## rutile-type PdF2 in P42/mnm
SevenNet-0 (machine-learned potential) results
mean atomic volume: 14.3 Å³/atom
experiment: volume = 13.87 Å³/atom (diffraction)

## ordered PbS$_{0.4}$Se$_{0.4}$Te$_{0.2}$ in C2/m
PET-OMAD-S (machine-learned potential) results
mean atomic volume: 28.3 Å³/atom

## ordered CuCl$_{0.5}$I$_{0.25}$Br$_{0.25}$ in I$\bar{4}$
PET-OMAD-S+D3(BJ) (machine-learned potential) results
lowest zone-centre optic mode frequency (negative when imaginary): 40.51 cm⁻¹

## Ni$_4$Co$_5$ in I4/mmm
DFT-PBEsol results
density of states N(E) averaged over approximately E$_F$ ± 0.2 eV: 1.136 states/eV per atom
spin polarization near the Fermi level: -72.40 %
largest atomic spin magnetic moment: 1.658 μB

## Ga$_2$NbTa$_2$ in P4/mbm
PET-OMat-S (machine-learned potential) results
G$_{VRH}$: 102.2 GPa
E$_{VRH}$: 257.2 GPa
elastic modulus C$_{11}$: 290.1 GPa
elastic modulus C$_{12}$: 135.7 GPa
elastic modulus C$_{13}$: 115.0 GPa
elastic modulus C$_{33}$: 283.6 GPa

## AlHf$_3$P in Cmcm
PET-OMat-S (machine-learned potential) results
G$_{VRH}$: 47.25 GPa
E$_{VRH}$: 125.3 GPa
ν$_H$: 0.326
aggregate compressional wave velocity V$_P$: 4.291 km s⁻¹
polycrystalline transverse sound velocity: 2.181 km s⁻¹
Debye characteristic temperature from elastic data: 268.8 K

## IrRbAsO$_6$ in P312
OFR2 results
magnetic moment: 0.20 Bohr magnetons per atom

## 1T-titanium diselenide
DFT (LDA) results
incompressibility: 50 GPa

## Cu4ZnGa3 in R-3m
DFT-HSE06 results
E$_{form}$: -0.06 eV atom⁻¹

## Ga$_7$Pt$_2$Sc in I4/mmm, (110) biaxial strain, ε = -2.4%
DFT-r2SCAN results
cell parameter a: 4.226 Å
unit cell dimension c: 19.07 Å
density: 9.015 g/cm^3
mean nearest-neighbor separation: 2.591 Å
minimum distance from Pt to its nearest neighbors: 2.500 Å
longest Pt–neighbour distance in the first coordination sphere: 2.598 Å

## Mo4S2Se5Te in P3m1
GFN1-xTB (tight binding) results
remark: doubtful: it relaxed to a cell whose proportions differ from the given one's by over 8%
effective mass of electrons: 0.81 m_0

## ScBi$_2$TiO$_6$ in R3
MACE-MPA-0 (machine-learned potential) results
remark: doubtful: it relaxed to a cell whose proportions differ from the given one's by over 8%
incompressibility: 83 GPa

## θ-tantalum mononitride
DFT-HSE06 results
mean atomic volume: 10.7 Å³/atom
experiment: volume = 10.78 Å³/atom (diffraction)

## Hg$_2$Pb$_3$Se$_5$ in R$\bar{3}$m
MACE-MPA-0 (machine-learned potential) results
E$_{form}$: -0.36 eV atom⁻¹

## RhB2 in Pmmn
DFT-r2SCAN results
density: 7.488 g/cm^3
mean nearest-neighbor separation: 1.905 Å
cell parameter a: 2.987 Å
lattice parameter b: 4.605 Å
unit cell dimension c: 4.014 Å
mean bond length between the Rh site and its 8 nearest neighbours: 2.204 Å

## Al$_5$NiAgRh in P3m1
mBEEF results
calculated VBM–CBM gap: 0.00 eV

## Ru$_4$WV$_5$ in P4/mmm
DFT-r2SCAN results
mean atomic volume: 13.6 Å³/atom

## trigonal barium disilicide, uniaxial [11$\bar{2}$0] strain of -0.8%
DFT-r2SCAN results
cell parameter a: 4.054 Å
unit cell dimension c: 5.386 Å
density: 4.215 g/cm^3
mean nearest-neighbor separation: 2.724 Å
minimum distance from Si to its nearest neighbors: 2.430 Å
longest Si–neighbour distance in the first coordination sphere: 2.439 Å
experiment: BaSi2 (high-pressure form, EuGe2 type, P-3m1): density = 4.26 g/cm³; unstrained BaSi2 (P-3m1): a = 4.047, c = 5.33 Å (diffraction)

## Zr$_2$S$_3$ in C2/m
DFT-PBEsol results
density of states N(E) averaged over approximately E$_F$ ± 0.2 eV: 0.445 states/eV per atom

## PbCu$_2$BeSe$_4$ in Ama2, [010], [001] shear strain component = +4.5%
DFT-HSE06 results
density of states N(E) averaged over approximately E$_F$ ± 0.4 eV: 0.207 states/eV per atom

## CdSnCl6 in P312
DFT-PBEsol results
density: 3.801 g/cm^3
mean nearest-neighbor separation: 2.482 Å
cell parameter a: 6.222 Å
unit cell dimension c: 5.783 Å
mean bond length between the Cd site and its 6 nearest neighbours: 2.637 Å

## ZrNiAs in Cmcm, +1.6% biaxial strain in the (001) plane
r2SCAN+D3(BJ) results
mean atomic volume: 16.8 Å³/atom

## SnZnSi$_2$O$_6$ in R$\bar{3}$
rev-vdW-DF2 results
E$_{form}$: -2.24 eV atom⁻¹

## SnAu$_2$BaTe$_3$Se in P1
DFT-PBEsol results
density: 7.286 g/cm^3
mean nearest-neighbor separation: 2.684 Å
cell parameter a: 6.871 Å
lattice parameter b: 6.940 Å
unit cell dimension c: 6.968 Å
mean bond length between the Te site and its 2 nearest neighbours: 2.701 Å